Calculated properties

According to PBE+D3(BJ), ordered In$_{0.75}$Ga$_{0.25}$Se (space group P3m1) has a lowest optical-branch frequency at the BZ center (negative for an imaginary mode) of 17.97 cm⁻¹.
At the PBE+U level, YAgCr3O8 (space group P3m1) shows a unit-cell edge length a of 5.884 Å and a length of lattice vector c of 5.350 Å.
According to PBEsol, L10 CuAu has a unit-cell edge length a of 2.800 Å, a length of lattice vector c of 3.681 Å, a ρ$_{calc}$ of 14.98 g/cm3, an average nearest-neighbour interatomic distance of 2.704 Å, a d$_{min}$(Au–first shell) of 2.704 Å and a longest Au–X distance (X = first-shell neighbor) of 2.800 Å. Experimentally, it has a = 2.8, c = 3.67 Å (X-ray diffraction). Experimentally, CuAu (tetra-auricupride, P4/mmm) has a density of 15.03 g/cm³.
According to optB88-vdW, Ba3HfSn2O9 (space group P4/mmm) (-3% biaxial strain in the (001) plane, other dimensions held) has a ΔE vs. the undeformed cell of 31.33 meV/atom and a ⟨σ$_∥$⟩ (tension positive) of -12.31 GPa.
According to PBE, SnHf5N8 (space group R-3m) (-3% biaxial strain in the (0001) plane) has a directionally averaged hole effective mass (harmonic mean) of 0.636 m0 and a ⟨σ$_∥$⟩ (tension positive) of -12.62 GPa.
At the PBE level, C15 Co$_2$Nb (space group Fd$\bar{3}$m) (-1% equibiaxial strain in (001)) shows a D(E) averaged from about 0.2 eV below to about 0.2 eV above E$_F$ of 1.623 states/eV per atom, a ΔE vs. the undeformed cell of 3.176 meV/atom and a ⟨σ$_∥$⟩ (tension positive) of -3.829 GPa.
According to Tersoff (force field), wurtzite Si$_{0.5}$Ge$_{0.5}$ (space group P6$_3$mc) (ε_[1$\bar{1}$00] = +2%, uniaxial) has a volume of 21.5 Å3/atom.
At the PBE+U level, Fe$_3$MnZn$_2$O$_8$ (space group C2/m) shows a unit-cell edge length a of 10.38 Å, a b lattice parameter of 6.071 Å, a length of lattice vector c of 6.104 Å and a β (conventional cell) of 125.9 deg.